Computed values

In the lab, Ir2Sc (Fd-3m) shows a formation enthalpy of -199 kJ/mol (by direct synthesis calorimetry). We ran r2SCAN+D3 on C15 Ir₂Sc and found that its formation enthalpy is -0.81 eV/atom.
Experimentally, MoCaO4 (I41/a) has a formation enthalpy of -1541.4 kJ/mol (single crystal, 298 K). When scheelite-type MoCaO₄ (I4₁/a) is calculated with vdW-DF-cx, the formation enthalpy is -2.65 eV/atom.